formula & space group & case & experiment & method & remark & result \\
\hline
CaCuO2 & P4/mmm & +1.5% uniaxial strain along [110] & CaCuO2 (infinite-layer, P4/mmm): highest zone-centre phonon 573 cm⁻¹ (film, 300 K, infrared reflectivity) & hybrid DFT (HSE06) & without LO-TO splitting & highest-frequency Γ mode without LO–TO splitting 579 cm^-1 \\
MgLa$_3$O (magnesium lanthanum oxide) & Pm$\bar{3}$m, no. 221 & - & - & MACE-MPA-0 (machine-learned potential) & - & v$_L$ (polycrystal) 3.947 km/s; polycrystalline transverse sound velocity 2.194 km/s; Θ$_D$ (elastic) 244.0 K \\
TiTa$_3$Si$_2$ (titanium tantalum silicide) & Fmm2, no. 42 & - & - & mBEEF & - & density of states within about 0.4 eV of the Fermi energy 0.582 states/eV per atom \\
α-GeTe & - & -1.6% biaxial strain in the (10-10) plane & - & r2SCAN0 & - & calculated min. direct gap 1.538 eV \\
EuSnSeTe & R$\bar{3}$m, no. 166 & - & - & PET-OMat-S (machine-learned potential) & - & ΔH$_f$ -1.1 eV atom⁻¹ \\
TiNbGe (titanium niobium germanide) & Pmm2, no. 25 & - & - & WC & - & density of states within about 0.2 eV of the Fermi energy 0.572 states/eV per atom \\
LiCuAl2Se4 & I-42m & - & - & WC & - & electron effective mass m* 0.18 m0 \\
intermetallic ZrVRu$_2$ & Fm$\bar{3}$m, no. 225 & - & - & HISS & - & bulk modulus B$_0$ 238 GPa \\